1. Au4HfMg3 (P4/mmm, no. 123): BLYP V/N 19.2 Å³ per atom
2. SnTe (Pm-3m), at 8 GPa: hybrid DFT (HSE06) V/N 25.1 Å³ per atom [experiment: SnTe (Fm-3m) at ambient pressure: volume 31.55 Å³/atom (diffraction)]
3. LaLuAl2O6 (P4/mmm): SevenNet-l3i5 (machine-learned potential) V/N 10.5 Å³ per atom
4. Al3Ti9C2N (P-3m1, no. 164): DFT-PBEsol V/N 14.0 Å³ per atom
5. CsMg3ZnPAs2 (Pmm2), -0.5% biaxial strain in the (010) plane: GAM V/N 26.5 Å³ per atom
6. AlCu2Pt3 (Cmmm, no. 65): optB88-vdW V/N 14.2 Å³ per atom
7. Ti6CuCo5 (Cmmm, no. 65), +1% biaxial strain parallel to (100): EAM (force field) V/N 14.4 Å³ per atom
8. MoCrY2CSi2 (Cm, no. 8): hybrid DFT (HSE06) V/N 16.5 Å³ per atom